Computed values

Q: What does DFT (r2SCAN) give for TiMn6Ge6 [P6/mmm]?
A: The volume per atom is 13.9 Å^3/atom.

Q: What does DFT (r2SCAN) give for CaPd6Bi [P4/mmm]?
A: The volume per atom is 17.1 Å^3/atom.

In the lab, C4H4Ag2O4S (P21/c) shows a volume of 11.30 Å³/atom (296 K, diffraction).
Task: estimate the r2SCAN+rVV10 result for C4H4Ag2O4S [P21/c].
Answer: volume per atom 10.8 Å^3/atom

Q: What does DFT (r2SCAN) give for Ti12AuGa3 [Pmmm]?
A: The volume per atom is 16.3 Å^3/atom.

When C10H14Cl6N4Sn (P-1) is measured, the volume is 13.00 Å³/atom (293 K, diffraction).
Q: What does r2SCAN+rVV10 give for C10H14Cl6N4Sn [P-1]?
A: The volume per atom is 12.3 Å^3/atom.

Task: estimate the DFT (r2SCAN) result for NbWPt14 [P4/mmm].
Answer: volume per atom 15.4 Å^3/atom

Q: What does DFT (r2SCAN) give for Cs3GdF6 [I4/m]?
A: The volume per atom is 24.1 Å^3/atom.

Task: estimate the DFT (r2SCAN) result for La3Ag2Ga7 [R-3m].
Answer: volume per atom 20.7 Å^3/atom